monoclinic ZrTiNbN₄ (P2/m, #10) / r²SCAN / modulus of elasticity in shear 151 GPa / E-modulus 365 GPa
Ba2Nb7O8Cl2 (I4/mmm) / r²SCAN / crystal density 6.35 g/cm^3 / energy above the convex hull of competing phases 75 meV/atom / cohesive energy of the solid 6.32 eV per atom / density of states at the Fermi level 0.23 per eV per atom
Li7TlAg32F40 (P4), (100) surface / r²SCAN / surface energy σ 0.5 J/m^2
NaSi3BO8 (P-1) / r2SCAN+rVV10 / bulk elastic modulus 79 GPa [experiment: bulk modulus = 68.7 GPa (triclinic feldspar, B ordered in T1o, high-pressure powder X-ray diffraction)]
Tm2V2O7 (Fd-3m) / HSE / volume 11 Å³/atom
Tl8Ge5O14 (R-3c) / HSE / calculated minimum direct band gap 3.17 eV / calculated electronic band gap E_g with SOC included 3.06 eV / crystal density 6.68 g/cm^3 / energy above the convex hull of competing phases -38 meV/atom
orthorhombic Ba₃H₅I (Cmcm, #63) / G0W0 with spin-orbit coupling / calculated bandgap energy 4.4 eV
tetragonal Zn₃GaS₄Cl (P4̄, #81) / r2SCAN+rVV10 / bulk elastic modulus 39 GPa
monoclinic Cd₃₁CmSbTe₂₃S₈ (Cm, #8) / r2SCAN+rVV10 / formation energy per atom -0.6 eV per atom
orthorhombic copper aluminium ditelluride (CuAlTe₂) (Pmc2₁, #26) / r2SCAN+rVV10 / bulk elastic modulus 59 GPa
rhombohedral Li₂Fe₃Ni₁₈B₆ (R3̄m, #166) / r²SCAN / formation energy per atom -0.2 eV per atom
trigonal Pt₂Ga₃ (P3̄m1, #164) / r2SCAN+rVV10 / crystal density 12.30 g/cm^3 / energy above the convex hull of competing phases 17 meV/atom / cohesive energy of the solid 4.90 eV per atom / density of states at the Fermi level 0.24 per eV per atom